At the rev-vdW-DF2 level, TaBr₂Cl₃ in Pmmn shows a volume of 33.2 A^3/atom.
At the PBE level, the rubidium aluminum fluoride Rb₃AlF₆ in Fm3̄m shows a volume of 18.4 A^3/atom.
According to r²SCAN, the lead sulfide PbS in Pm3̄m has a volume of 24.1 A^3/atom. As measured, PbS (Fm-3m) has a volume of 26.06 Å³/atom (250 K, diffraction).
At the HSE06+D3 level, the potassium bismuth sulfide KBiS₂ in I4₁/amd shows a volume of 25.1 A^3/atom. In the lab, KBiS2 (R-3m) shows a volume of 27.18 Å³/atom (293 K, diffraction).
At the PBE level, Sc3In in Pm-3m (no spin) shows a volume of 23.2 A^3/atom. Experimentally, Sc3In (P63/mmc) has a volume of 23.13 Å³/atom (diffraction).
According to r²SCAN, ThRhAl₂ intermetallic in Cmcm has a volume of 19.7 A^3/atom.
At the r²SCAN level, ThMgAl intermetallic in I4/mmm (nonmagnetic calculation) shows a volume of 25.2 A^3/atom.
According to PBE, UPt2B in P6222 has a volume of 16.8 A^3/atom.
According to HSE06, RbAlH2 in Cmcm has a volume of 21.5 A^3/atom.
According to r²SCAN+U, WMnO₃F₃ in P1 has a volume of 13.1 A^3/atom.
At the HSE06 level, the thallium telluride TlTe in I4/mcm shows a volume of 34.4 A^3/atom. Experimentally, TlTe (P42/nmc) has a volume of 31.97 Å³/atom (diffraction).
At the r²SCAN level, the lithium zinc vanadium oxide LiZnVO₄ in Cmcm shows a volume of 11.2 A^3/atom.
At the r²SCAN level, the hafnium osmium silicide HfOsSi in Pnma shows a volume of 15.8 A^3/atom.
According to PBE, Ti2OsSi in F-43m has a volume of 14.5 A^3/atom.
According to PBE, the barium gadolinium cobalt oxide BaGd₂CoO₅ in Immm has a volume of 14.3 A^3/atom. When it is measured, the volume is 14.26 Å³/atom (diffraction).
According to PBE, rocksalt GdS has a volume of 22.1 A^3/atom.
At the r²SCAN level, AlMg₂SbO₆ in R3 shows a volume of 10.2 A^3/atom.
At the PBEsol level, the vanadium manganese phosphide VMn₄P₄ in I4/m shows a volume of 12.3 A^3/atom.
At the r²SCAN level, Mn2Th4P3N4 in I4/mmm shows a volume of 18.9 A^3/atom.
According to r²SCAN, the beryllium cobalt sulfide Be₄CoS₅ in I4̄ has a volume of 15.2 A^3/atom.
At the r²SCAN level, Rb3Gd2O5 in Pm shows a volume of 18.4 A^3/atom.
According to r²SCAN+U, the magnesium aluminum chromium oxide MgAlCrO₄ in P4₁22 has a volume of 9.9 A^3/atom.
According to r²SCAN, GdRh4B4 in P42/nmc has a volume of 11.7 A^3/atom.
At the PBE level, the strontium niobium oxide Sr₂Nb₅O₉ in P4/mmm shows a volume of 13.2 A^3/atom. Measurements on it find a volume of 12.91 Å³/atom (293 K, diffraction).
At the rev-vdW-DF2 level, alpha-AgF₂ shows a volume of 14.3 A^3/atom. Experiment gives it a volume of 13.80 Å³/atom (diffraction).
According to r²SCANh, Al₂CdGeN₄ in I4̄ has a volume of 11.6 A^3/atom.
At the HSE06 level, B₂O₃ in Fdd2 shows a volume of 13.0 A^3/atom. Experiment gives B2O3 (P3121) a volume of 9.05 Å³/atom (diffraction).
At the r²SCAN level, eta-Fe₃W₃C shows a volume of 12.5 A^3/atom.
At the r²SCAN level, cubic GdH₃ shows a volume of 8.9 A^3/atom. In experiments on GdH3 (P-3c1), the volume is 10.13 Å³/atom (diffraction).
At the HSE06 level, the lithium magnesium palladium antimonide LiMgPdSb in F4̄3m shows a volume of 17.1 A^3/atom.
According to optB86b-vdW, calcite CaCO3 in R-3c has a volume of 12.2 A^3/atom. In the lab, it shows a volume of 12.26 Å³/atom (diffraction).
At the r²SCAN level, SeOF2 in Ama2 shows a volume of 16.9 A^3/atom. Experimentally, SeOF2 (Pca21) has a volume of 16.44 Å³/atom (diffraction).